crystal & symmetry & case & measured & method & remark & calculated smallest direct gap [eV] \\
\hline
nitrogen (N) & C2/c, monoclinic & +2% axial strain along [001] at fixed cross-section & N2 (Pa-3): optical gap 8.5 eV (film, 6 K, VUV absorption) & PBEsol+D3 & doubtful: it relaxed to a cell whose proportions differ from the given one's by over 8% & 6.761 \\